First-principles data

Sb2V (No. 140), ε_biax = -3% in the (110) plane, all other strains zero
functional: HISS
lowest q = 0 optical phonon frequency ν_opt (minus sign if imaginary): 135.6 cm⁻¹

BaO7Te2Zn (No. 40), -3% isotropic strain within the (001) plane
functional: MACE-MPA-0 (machine-learned potential)
E(ε) − E(0): 14.39 meV atom⁻¹
mean in-plane normal stress in the tension-positive convention: -5.407 GPa

GaZr2 (No. 139)
functional: r2SCAN
average volume per atom: 20.0 Å^3/atom
measured: GaZr2 (I4/mcm): volume = 20.39 Å³/atom (diffraction)

CuSiSr (No. 129), at the lattice parameters of SrIrSi
functional: LDA
remark: doubtful: it relaxed to a cell whose proportions differ from the given one's by over 8%
calculated E_gap: 0.00 eV

AuCa2Cu3 (No. 8)
functional: PBEsol
average DOS within approximately ±0.2 eV of the Fermi level: 0.370 states/eV per atom
isotropic shear modulus μ (Hill approximation): 28.13 GPa
VRH-averaged elastic modulus E: 74.65 GPa
unscreened plasma energy averaged over polarisation directions: 4.908 eV
product of resistivity and electron mean free path, averaged over directions: 14.56 10⁻¹⁶ Ω m²
Poisson's ratio (Hill): 0.327

AuC2STi4 (No. 187), at the lattice parameters of V4AuC2S
functional: BLYP
calculated E_gap: 0.00 eV

AsClSe (No. 11)
functional: rVV10
maximum zone-centre phonon frequency ω_max of the modelled cell: 251.2 cm⁻¹

ScGaCo2 (I4/mmm)
functional: HISS
calculated E_gap: 0.00 eV

W2AlC (P63/mmc), -1.5% biaxial strain in the (10-10) plane
functional: r2SCAN
average volume per atom: 12.9 Å^3/atom

ThOHI (R-3m)
functional: r2SCAN+D3(BJ)
calculated E_gap: 3.04 eV

Ca2MoO8Se (No. 82)
functional: HSE06
calculated E_gap: 5.35 eV

CsVS2 (C2/c), -2% uniaxial strain along [010]
functional: PBEsol
lowest q = 0 optical phonon frequency ν_opt (minus sign if imaginary): 45.20 cm⁻¹